{"compound": "MnPd2", "space_group": "Pnma", "method": "PBEsol", "unit-cell edge length a [Å]": 5.397, "b [Å]": 3.931, "c-axis length [Å]": 8.040, "crystallographic density D_x [g/cc]": 10.43, "average nearest-neighbour interatomic distance [Å]": 2.655}
{"compound": "Mn2CuSe4", "space_group": "Fd-3m", "system": "parallel spin alignment", "method": "PBEsol", "unit-cell edge length a [Å]": 10.10, "crystallographic density D_x [g/cc]": 6.311, "average nearest-neighbour interatomic distance [Å]": 2.366}
{"compound": "ScLuSi", "space_group": "I4/mmm", "system": "-2% (001) biaxial strain", "method": "r²SCAN", "unit-cell edge length a [Å]": 4.077, "c-axis length [Å]": 15.20, "crystallographic density D_x [g/cc]": 6.519, "average nearest-neighbour interatomic distance [Å]": 2.870, "minimum first-shell coordination distance d_min of Sc [Å]": 2.855, "maximum first-shell Sc–neighbour separation r_max [Å]": 2.883}
{"compound": "C4S6", "space_group": "P21/c", "measured": "a = 5.805 Å (293 K, X-ray diffraction, on the paper's own axes)", "method": "rVV10", "unit-cell edge length a [Å]": 5.749, "b [Å]": 6.695, "c-axis length [Å]": 10.43, "crystallographic density D_x [g/cc]": 2.091, "average nearest-neighbour interatomic distance [Å]": 1.637, "β angle of the conventional unit cell [°]": 108.0}
{"compound": "Ti4CdC3", "space_group": "P63/mmc", "method": "r²SCAN", "unit-cell edge length a [Å]": 3.094, "c-axis length [Å]": 24.29, "crystallographic density D_x [g/cc]": 5.608, "average nearest-neighbour interatomic distance [Å]": 2.222}
{"compound": "Zn3Au2Sc2", "space_group": "C2/m", "system": "+1.2% (100) biaxial strain", "method": "r²SCAN", "unit-cell edge length a [Å]": 9.361, "b [Å]": 4.395, "c-axis length [Å]": 6.453, "crystallographic density D_x [g/cc]": 9.080, "average nearest-neighbour interatomic distance [Å]": 2.635, "minimum first-shell coordination distance d_min of Zn [Å]": 2.458}
{"compound": "InSn2AgTe4", "space_group": "P2/m", "system": "-1.5% (100) biaxial strain", "method": "r²SCAN", "unit-cell edge length a [Å]": 7.616, "b [Å]": 4.328, "c-axis length [Å]": 7.471, "crystallographic density D_x [g/cc]": 6.918, "average nearest-neighbour interatomic distance [Å]": 3.040, "minimum first-shell coordination distance d_min of In [Å]": 3.046}
{"compound": "TiHfGe", "space_group": "P-62m", "method": "r²SCAN", "unit-cell edge length a [Å]": 7.047, "c-axis length [Å]": 3.688, "crystallographic density D_x [g/cc]": 9.390, "average nearest-neighbour interatomic distance [Å]": 2.674, "minimum first-shell coordination distance d_min of Ti [Å]": 2.551, "maximum first-shell Ti–neighbour separation r_max [Å]": 2.691}
{"compound": "C2N2Se", "space_group": "Cmce", "system": "at 2 GPa", "method": "r2SCAN+D3(BJ)", "unit-cell edge length a [Å]": 8.847, "b [Å]": 6.913, "c-axis length [Å]": 11.65, "crystallographic density D_x [g/cc]": 2.442, "average nearest-neighbour interatomic distance [Å]": 1.293, "minimum first-shell coordination distance d_min of Se [Å]": 1.851}
{"compound": "ordered Sn0.6Si0.4", "space_group": "R3m", "method": "r²SCAN", "unit-cell edge length a [Å]": 4.332, "c-axis length [Å]": 53.01, "crystallographic density D_x [g/cc]": 4.769, "average nearest-neighbour interatomic distance [Å]": 2.575, "minimum first-shell coordination distance d_min of Sn [Å]": 2.590, "maximum first-shell Sn–neighbour separation r_max [Å]": 2.845}
{"compound": "Pd3Bi2Se2", "space_group": "C2/m", "system": "-0.75% uniaxial strain along [001]", "measured": "Pd3Bi2Se2 (C2/m): a = 11.748, b = 8.433, c = 8.422 Å (293 K, X-ray powder diffraction, on the paper's own axes)", "method": "r²SCAN", "unit-cell edge length a [Å]": 11.89, "b [Å]": 8.548, "c-axis length [Å]": 8.420, "crystallographic density D_x [g/cc]": 9.520, "average nearest-neighbour interatomic distance [Å]": 2.571, "minimum first-shell coordination distance d_min of Bi [Å]": 2.782}
{"compound": "ordered GaSb0.25As0.75", "space_group": "Cm", "system": "uniaxial [001] strain of +3%", "method": "r²SCAN", "unit-cell edge length a [Å]": 15.25, "b [Å]": 4.049, "c-axis length [Å]": 7.271, "crystallographic density D_x [g/cc]": 5.262, "average nearest-neighbour interatomic distance [Å]": 2.492, "minimum first-shell coordination distance d_min of Ga [Å]": 2.467}
{"compound": "tetragonal strontium stannate", "space_group": "I4/mcm", "system": "-3% (001) biaxial strain", "measured": "unstrained SrSnO3 (perovskite, Pnma): density = 6.434 g/cm³ (from unit-cell volume)", "method": "HSE06", "unit-cell edge length a [Å]": 5.505, "c-axis length [Å]": 8.404, "crystallographic density D_x [g/cc]": 6.632, "average nearest-neighbour interatomic distance [Å]": 2.135, "minimum first-shell coordination distance d_min of O [Å]": 2.004, "maximum first-shell O–neighbour separation r_max [Å]": 2.101}
{"compound": "TaPtF6", "space_group": "C2/m", "system": "-2.4% (100) biaxial strain", "method": "r2SCAN+rVV10", "unit-cell edge length a [Å]": 8.522, "b [Å]": 5.903, "c-axis length [Å]": 4.826, "crystallographic density D_x [g/cc]": 7.101, "average nearest-neighbour interatomic distance [Å]": 1.946, "minimum first-shell coordination distance d_min of Pt [Å]": 2.158}
{"compound": "ordered In2.5Al0.5As0.5P3.5", "space_group": "R3m", "method": "r²SCAN", "unit-cell edge length a [Å]": 4.192, "c-axis length [Å]": 67.59, "crystallographic density D_x [g/cc]": 4.325, "average nearest-neighbour interatomic distance [Å]": 2.481, "minimum first-shell coordination distance d_min of As [Å]": 2.326, "maximum first-shell As–neighbour separation r_max [Å]": 2.429}
{"compound": "CoRb2F6", "space_group": "Fm-3m", "measured": "a = 8.46 Å (diffraction)", "method": "r²SCAN", "unit-cell edge length a [Å]": 8.485, "crystallographic density D_x [g/cc]": 3.739, "average nearest-neighbour interatomic distance [Å]": 2.109, "minimum first-shell coordination distance d_min of Rb [Å]": 3.012, "maximum first-shell Rb–neighbour separation r_max [Å]": 3.012}